Benchmark for C22H14 (P21)

Band gap
- calculated, r2SCAN+rVV10: 2.41 eV
- calculated, DFT-HSE06: 2.97 eV
- measured: 3.2 eV (optical gap, 20 K, transmission EELS)

Volume
- calculated, r2SCAN+rVV10: 9.17 Å³/atom
- measured: 9.80 Å³/atom (diffraction)
- measured: 9.54 Å³/atom (150 K, diffraction)